Simulation summary

Within LDA, a thin (0001)-oriented layer of BiRb<sub>3</sub> (about 12 Å thick, with Cs for the outermost Rb) (remark: doubtful: the gap is so narrow that the bands may be crossed or inverted) is found to have a theoretical energy band gap of 0.0 eV.
NbO<sub>5</sub>Ta(100) surface (Pmn2<sub>1</sub>) (9.5 Å film) was studied in HSE06@PBE, where its theoretical energy band gap equals 4.1 eV.
The (100) surface of LaPd2Sb2 (P4/nmm) (4.6 Å film) was studied in r²SCAN, where its theoretical energy band gap equals 0.0 eV. In experiments on bulk LaPd2Sb2 (P4/nmm), the band gap is 0 eV (a metal, no gap).
N<sub>2</sub>SiZn(11-20) surface (R3m) (7.6 Å film) was studied in PBE+D3(BJ), where its theoretical energy band gap equals 1.2 eV.
C<sub>4</sub>Si<sub>3</sub>Ti(11-20) surface (P3m1) (7.8 Å film) was studied in HSE, where its theoretical energy band gap equals 1.5 eV.
AlGa<sub>2</sub>InO<sub>6</sub> (Cm) was studied in HSE, where its theoretical energy band gap equals 3.9 eV.
CGe<sub>3</sub>Pb<sub>2</sub>SiSn(010) surface (Amm2) (12.4 Å film) was studied in GGA-PBE, where its theoretical energy band gap equals 0.0 eV.
AlBN<sub>2</sub>(010) surface (Pmc2<sub>1</sub>) (10.0 Å film) was studied in HSE06@PBE, where its theoretical energy band gap equals 3.3 eV.